DFT results

r²SCAN predicts that La2RhPt3Si4 (No. 115) has an incompressibility of 152 GPa.
RPBE predicts that LaAuSb2 (P4/nmm) has an incompressibility of 60 GPa.
revTPSS gives Rb (No. 229) an incompressibility of 3 GPa. Measurements on it find a bulk modulus of 2.6 GPa (cubic, 298 K).
optB86b-vdW, Reuss's bound, as under hydrostatic pressure gives rhombohedral GeTe an incompressibility of 35 GPa. Experimentally, it has a bulk modulus of 38.7 GPa (rhombohedral, ceramic, 300 K, derived from ultrasonic sound velocities).
r²SCAN predicts that CrMnCo2 (No. 123) has an incompressibility of 141 GPa.
r²SCAN predicts that Zr4CuGa (No. 124) has an incompressibility of 111 GPa.
r²SCAN gives RhPd2In3 (No. 123) an incompressibility of 144 GPa.
r²SCAN gives Rh5PtGa4 (P4/mmm) an incompressibility of 217 GPa.